Computed values

Sr2In2O2S3 (C2/m) by EV93 → CBM effective mass 0.31 m_e
Sn4Si7C (Pm), (010) plane strained biaxially by +2% by SCAN → theoretical VBM–CBM gap 0.0 eV
Mg2Ni3As (R-3m) by PBEsol+DMFT → largest long-lived d-shell local moment in the paramagnetic state 0.052 μB, highest instantaneous on-site magnetic moment of the d electrons 0.935 μB, quasiparticle mass renormalization 1.226
Pt2S3Te (C2/m) by HSE06+D3(BJ) (remark: doubtful: it includes the strain energy of another functional's geometry) → relative energy vs. Pm ordering 14.84 meV per atom
CuHgInTe3 (Cm) by DFT-r2SCAN → incompressibility 45 GPa
K2NiF4-type Ca2GeO4, +0.5% strain applied along the [110] axis by vdW-DF-cx → strain energy Es 0.193 meV per atom, stress along the uniaxial loading direction (positive for tension) 1.022 GPa
ordered FeCo2In0.75Ga0.25 (Pm-3m) by r2SCAN-L → total magnetic moment per atom 1.3 μ_B/atom
Cs2NaCrF6 (Fm-3m) by B1WC → atomic volume 16 Å3/atom [lab value: Cs2NaCrF6 (R-3m): volume = 17.06 Å³/atom (diffraction)]
Fe2Pt3Pd2 (C2/m), in the unit cell of Fe2Pt3Ni2 by DFT-HSE06 → electronic density of states near the Fermi level (within about 0.2 eV) 0.484 states/eV per atom, spin polarisation of the electronic states near the Fermi level -45.17 %, highest spin magnetic moment among all atomic sites 3.523 μB
KV2S2O (P4/mmm), (001) plane strained biaxially by +0.8% by DFT-PBEsol → atomic volume 17 Å3/atom
AgZnTaO4 (I-4) by CHGNet 0.3.0 (machine-learned potential) → elastic stiffness coefficient c44 6.03 GPa, Poisson's ratio from the Hill-averaged bulk and shear moduli 0.436, longitudinal sound speed in the polycrystalline material 2.908 km/s, polycrystalline transverse sound velocity 0.982 km/s, Debye temperature (elastic) 128.9 K
Cu3ZnAl2 (Cmmm) by SCAN+rVV10 (remark: doubtful: it includes the strain energy of another functional's geometry) → relative energy vs. Imma ordering -0.840 meV per atom